Calculated properties

With DFT (PBEsol), we obtain for Ge incorporated on the B sublattice in SrB2PtO6 (R-3) (25% Ge) a cell spin magnetic moment of 1 μ_B and a maximum spin magnetic moment on a single atom of 0.154 μ_B.
Calculations on zeta-Fe2N-type CV2 with SevenNet-l3i5 (machine-learned potential) yield a V/N of 11.0 Å^3/atom. When CV2 (Pbcn) is measured, the volume is 10.99 Å³/atom (diffraction).
Calculations on NaAg2BiBr6 (R3) with DFT (LDA) yield a calculated width of the largest electronic gap close to EF of 2.023 eV and a calculated energy gap between occupied and unoccupied states of 2.023 eV.
Calculations on a V2Ni3(001) slab (Cmcm) (8.2 Å film) with DFT (PBEsol) yield a vacuum work function of 4.94 eV.
Calculations on an In2AlNP2(010) slab (Imm2) (9.8 Å film) with HSEsol (remark: doubtful: it includes the strain energy of another functional's geometry) yield a surface energy per unit area of 0.90 J m⁻².
With DFT (LDA), we obtain for a Fr2AsOF5(100) slab (I4mm) (9.5 Å film) (remark: doubtful: it includes the strain energy of another functional's geometry) a surface energy per unit area of 0.17 J m⁻².
With BEEF-vdW, we obtain for a neutral Mn-on-Mg antisite (next to 12 Mg) in Mg14YMn (P-6m2) (32-atom cell) a DOS within ~0.4 eV of EF of 0.595 states/eV per atom, an electron spin polarization in an energy window around EF of -19.31 %, a cell spin magnetic moment of 12.1 μ_B and a maximum spin magnetic moment on a single atom of 3.897 μ_B.
With rVV10, we obtain for epsilon-GaSe a unit-cell parameter a of 3.847 angstrom and a unit-cell edge length c of 16.00 angstrom. Measurements on it find a = 3.749, c = 15.907 Å (epsilon-GaSe, hexagonal layered, powder X-ray diffraction).
With DFT (PBEsol), we obtain for SmAgPb (Cmc21) a unit-cell parameter a of 4.881 angstrom, a lattice constant b of 8.448 angstrom, a unit-cell edge length c of 7.400 angstrom, a mass density of 10.13 g cm⁻³, an average nearest-neighbor distance of 2.977 angstrom and an average distance between Ag and its 10 nearest neighbours of 3.207 angstrom.
Calculations on Sb incorporated on the P sublattice (site 4 of 4) in In7P4As3 (P1) (1 in 8) with DFT (r2SCAN) yield a unit-cell parameter a of 4.273 angstrom, a lattice constant b of 9.537 angstrom, a unit-cell edge length c of 10.45 angstrom, a mean dopant-site bond length (CN = 4) of 2.771 angstrom and a ΔV_atom/V_atom of 2.288 %.
Calculations on the (100) surface of TiV2WN2 (Imm2) (5.9 Å film) with DFT (PBEsol) yield a surface energy per unit area of 2.34 J m⁻².
With r2SCAN+SOC, we obtain for a MgGa2(0001) slab (P63/mmc) (13.6 Å film) (remark: doubtful) a DOS within ~0.2 eV of EF of 0.367 states/eV per atom.
Calculations on a ZrV2Ru3(110) slab (P4/mmm) (6.3 Å film) with DFT (r2SCAN) yield a DOS within ~0.2 eV of EF of 1.005 states/eV per atom.
Calculations on a Fe4Ni3(11-20) slab (R3m) (4.9 Å film) with DFT (PBEsol) yield a net magnetization of 1.86 μ_B/atom.
With PET-OMat-S (machine-learned potential), we obtain for SnGe4Si (I-4m2) a bulk elastic modulus of 54 GPa.
With DFT (LDA), we obtain for Ti2V2Ir (I4/mmm) (remark: doubtful: it includes the strain energy of another functional's geometry) a formation energy from the elements of -0.44 eV per atom.